DFT results

Crystal, Space group, Case, observed, Theory, Remark, Result
LaInS2, #166, -, -, HSE06 hybrid DFT, -, calculated smallest direct gap 2.751 eV; hole mass (harmonic mean over directions) 0.348 m_e
KNaBeGeI6, #146, -, -, rSCAN, -, calculated smallest direct gap 3.410 eV
Co8P8Te5Se3, #1, -1% biaxial strain in the (001) plane, -, GW (G0W0 from PBEsol), -, calculated smallest direct gap 0.985 eV
C14H8O2, #14, -, -, r2SCAN0, -, calculated smallest direct gap 4.351 eV
C8H4N2, P21/c, at 3 GPa, -, HSE06+D3, -, calculated smallest direct gap 3.857 eV
KNaTl2Cl8, #82, -2% uniaxial strain along [100], -, DD-r2SCANH, -, calculated smallest direct gap 4.817 eV
SrPbTe2, #123, -, -, HSE06 hybrid DFT, -, calculated smallest direct gap 1.521 eV
Ga2S3, R-3m, at 6 GPa, Ga2S3 (Cc) at ambient pressure: band gap = 2.8 eV, M08-SO, -, calculated smallest direct gap 3.632 eV
C22F14, #12, at 8 GPa, "C22F14 (P21/c): optical gap = 1.78 eV (film, spectroscopic ellipsometry)", r2SCAN+rVV10, -, calculated smallest direct gap 2.246 eV
kesterite Cu2CdGeSe4, -, -, "Cu2CdGeSe4 (I-42m): optical gap = 1.2 eV (taken as a direct gap, at 300 K, from a Tauc plot of absorption, on a single crystal)", HSE06 hybrid DFT, -, calculated smallest direct gap 1.024 eV
K2TlPO4, #44, -, -, DD-RSH-CAM, -, calculated smallest direct gap 6.757 eV
ordered SnS0.2Te0.8, #160, "+3% biaxial strain in the (11-20) plane, other dimensions held", -, MGGAC, -, calculated smallest direct gap 0.368 eV
Na5InF8, #12, on the lattice of Ag5InF8, -, r2SCAN meta-GGA, -, calculated smallest direct gap 5.339 eV
Li2BaNb2O7, #139, -, -, evGW0@PBEsol, -, calculated smallest direct gap 3.670 eV
Ga3AlSe3S, #156, -, -, rSCAN, -, calculated smallest direct gap 1.754 eV
PtN2O2, R-3m, "+2.4% uniaxial strain along [1-100], other dimensions held", -, rev-vdW-DF2, -, calculated smallest direct gap 1.943 eV
Rb2Se5, #12, on the lattice of K2Se5, -, B1WC, -, calculated smallest direct gap 1.858 eV
Cs3SO4H, #215, -1% uniaxial strain along [111], -, HSE06 hybrid DFT, -, "calculated smallest direct gap 4.107 eV; hole mass (harmonic mean over directions) 0.564 m_e; energy relative to the unstrained cell 0.269 meV/atom; uniaxial stress, positive in tension -0.258 GPa"
C16H8N2, #2, at 1.5 GPa, -, HSE06+D3, -, calculated smallest direct gap 2.086 eV
RbCN, #59, on the lattice of KCN, -, DD-r2SCANH, -, calculated smallest direct gap 9.727 eV
SiS, #36, +0.75% uniaxial strain along [100], -, r2SCAN+D3(BJ), "doubtful: the cells may differ in a second way, such as a distortion that only some of them made, so their differences needn't come from the stated change", calculated smallest direct gap 0.303 eV
C12H10Cl2HgN2O4, #2, -, -, HSE06+D3(BJ), -, calculated smallest direct gap 3.556 eV
MgHgZn4Te6, #156, -, -, LDA+SOC, doubtful: the gap is so narrow that the bands may be crossed or inverted, calculated smallest direct gap 0.088 eV
HI3, #11, -, -, sX-LDA, -, calculated smallest direct gap 1.367 eV
GeSi13, #8, +1.6% uniaxial strain along [010], -, DFT-LDA, -, calculated smallest direct gap 0.730 eV
low-temperature monoclinic BaBiO3, P21/c, -, -, DFT (PBEsol), doubtful: the gap is so narrow that the bands may be crossed or inverted, calculated smallest direct gap 0.936 eV
orthorhombic Bi2Se3, #62, -0.75% biaxial strain in the (001) plane, "unstrained Bi2Se3 (rhombohedral, R-3m): band gap = 0.3 eV (single crystal)", DFT (PBEsol), -, calculated smallest direct gap 0.910 eV
Bi2Ge3O9, P63/m, -, -, r2SCAN+D3(BJ), -, calculated smallest direct gap 3.596 eV
NbOI2, #12, on the lattice of NbOBr2, -, DD-r2SCANH, -, calculated smallest direct gap 1.553 eV
Ga2TeSe4, #87, "+2% uniaxial strain along [001], other dimensions held", -, CAM-B3LYP, -, "calculated smallest direct gap 5.011 eV; energy relative to the unstrained cell 2.447 meV/atom; uniaxial stress, positive in tension 1.554 GPa"
Pb4ZnS4Se, R3m, -, -, HSE06 hybrid DFT, -, calculated smallest direct gap 1.903 eV
KNCO, #160, -, -, GW (G0W0 from r2SCAN), -, calculated smallest direct gap 8.042 eV